First-principles data

At the HSE06 level, an atomically thin sheet of tungsten(IV) sulfide (WS₂) (+1.2% in-plane biaxial strain) shows a calculated smallest direct gap of 2.281 eV. At the PBE0@PBE level, Mg₄ZrN₄ (space group P-43m) shows a calculated smallest direct gap of 4.572 eV. According to PBEsol, KTlCl2 (space group P-3m1) (on the lattice of KTlBr2) has a calculated smallest direct gap of 3.553 eV. At the PBEsol level, HfZr₃O₈ (space group P-4m2) (applied [001]–[110] shear of +6.75%) shows a calculated smallest direct gap of 4.139 eV. At the r2SCAN+D3(BJ) level, InGa₃S₄ (space group P3m1) shows a calculated smallest direct gap of 1.829 eV. According to HSE06@PBE, Al₂PAs (space group P3m1) (1.5 GPa) has a calculated smallest direct gap of 2.602 eV. At the r2SCAN level, In₂GaAlO₆ (space group P-6m2) ((0001) in-plane biaxial strain of +2%) shows a calculated smallest direct gap of 2.675 eV. According to revTPSS, chalcopyrite magnesium silicon diphosphide has a calculated smallest direct gap of 1.249 eV. In experiments on it, the band gap is 2.34 eV (chalcopyrite, UV-vis-NIR transmittance). According to HSE03, InGa₃AlP₅ (space group R3m) (under biaxial strain of +2.25% in the (0001) plane, other dimensions fixed) has a calculated smallest direct gap of 1.673 eV. At the r2SCAN+rVV10 level, In₃Ga₂P₂As₃ (space group R3m) shows a calculated smallest direct gap of 0.321 eV. At the GW (G0W0 from LDA) level, rock-salt AgBr (space group Fm-3m) (+1% biaxial strain in the (111) plane, other dimensions held) shows a calculated smallest direct gap of 3.820 eV. In the lab, unstrained AgBr (phase not stated) shows a smallest direct gap of 4.44 eV (4.2 K, exciton peak plus binding energy, optical absorption). According to r2SCAN, tin(IV) oxide (SnO₂) (space group P4₂/mnm) (at the lattice parameters of TiO₂) has a calculated smallest direct gap of 3.825 eV. In experiments on unstrained SnO2 (P42/mnm), the band gap is 3.5 eV (approximate). According to HSE06@PBE, Mg₂SnGeO₆ (space group Cm) has a calculated smallest direct gap of 2.151 eV. According to PW91, CdTiBi₂ (space group R3m) (remark: doubtful: the gap is so narrow that the bands may be crossed or inverted) has a calculated smallest direct gap of 0.483 eV. According to HSE06@PBE, CsGaS₂-mC16 (ε = +1% along [010], all other strain components zero) has a calculated smallest direct gap of 4.014 eV. At the PBE level, strontium monoxide (SrO) (space group P6₃/mmc) (B4-type starting model) shows a calculated smallest direct gap of 2.823 eV. In experiments on SrO (phase not stated), the smallest direct gap is 5.79 eV (2 K, at X). According to PBEsol, AlB₂N₃ (space group Cm) (uniaxial strain ε = +2% along [001]) has a calculated smallest direct gap of 3.308 eV. At the PBEsol level, AgCuGa₂O₄ (space group P-6m2) shows a calculated smallest direct gap of 1.124 eV. At the PBEsol level, PbSiC₂ (space group R3m) ((0001) in-plane biaxial strain of -3%) (remark: doubtful: the gap is so narrow that the bands may be crossed or inverted) shows a calculated smallest direct gap of 0.426 eV. At the PBE0 level, Al3PAsSb (space group P3m1) (-2% uniaxial strain along [11-20]) shows a calculated smallest direct gap of 1.820 eV. According to revPBE+D3(BJ), MgZnO₂ (space group R-3m) has a calculated smallest direct gap of 3.009 eV. In the lab, MgZnO2 (alloy, P63mc) shows a band gap of 4.5 eV (film). According to PBE+D3, silver tetrachloroaluminate (AgAlCl₄) (space group P-42c) has a calculated smallest direct gap of 3.689 eV. According to HSE06@PBE, HfSn₃O₈ (space group C2/m) has a calculated smallest direct gap of 3.707 eV. According to PBE, HfTi₂GeO₈ (space group Pmmm) has a calculated smallest direct gap of 1.630 eV. At the HSE06@PBE level, In2Ga2SSe3 (space group P3m1) shows a calculated smallest direct gap of 1.026 eV. At the HSE06@PBE level, GeSiO₄ (space group P-3m1) (2 GPa) shows a calculated smallest direct gap of 5.420 eV. At the PBE+D3 level, natrite (disodium carbonate) shows a calculated smallest direct gap of 4.139 eV. At the LDA level, Ge₂Sb₂Se₅ (space group Cm) shows a calculated smallest direct gap of 0.160 eV. At the HSE06@PBE level, trihafnium tetranitride (Hf₃N₄) (space group I-43d) shows a calculated smallest direct gap of 3.061 eV. In experiments on Hf3N4 (cubic (c-Hf3N4), I-43d), the band gap is 1.8 eV. According to GW (G0W0 from PBEsol), cubic lanthanum aluminium oxide (space group Pm-3m) (applied [001]–[110] shear of +1.12%) has a calculated smallest direct gap of 4.988 eV. As measured, unstrained LaAlO3 (rhombohedral perovskite, R-3c) has a band gap of 5.5 eV (single crystal, 300 K, VUV optical absorption). According to PBE0@PBE, Y2AlBN4 (space group Cm) (at 2.5 GPa) has a calculated smallest direct gap of 4.074 eV. At the RPBE level, CdCO3 (space group R-3c) (on the lattice of MgCO3) shows a calculated smallest direct gap of 4.592 eV.